First-principles data

- Na3VO4 in Pmn21: r2SCAN meta-GGA shear modulus of elasticity 17 GPa, tensile modulus 47 GPa
- CaRh4As3 in P4/mmm: r2SCAN meta-GGA shear modulus of elasticity 60 GPa, tensile modulus 157 GPa
- Nb9Ru7 in Pm-3m: GGA-PBE shear modulus of elasticity 27.9 GPa, tensile modulus 80 GPa
- Pt3Cd4Ga2 in I4/mmm: r2SCAN meta-GGA shear modulus of elasticity 15 GPa, tensile modulus 43 GPa
- RuB2 in Pmmn: GGA-PBE shear modulus of elasticity 171 GPa, tensile modulus 428 GPa; vs experiment: Young's modulus = 366 GPa (polycrystal, nanoindentation)
- Nb3B4H4 in Cmmm, spin polarisation off: r2SCAN meta-GGA shear modulus of elasticity 53 GPa, tensile modulus 128 GPa
- K3NaP6 in F222: r²SCAN+rVV10 shear modulus of elasticity 11 GPa, tensile modulus 29 GPa
- U3O8 in P-62m: r²SCAN+rVV10 shear modulus of elasticity 54 GPa, tensile modulus 148 GPa; vs experiment: U3O8 (Amm2): Young's modulus = 172.2 GPa (293 K)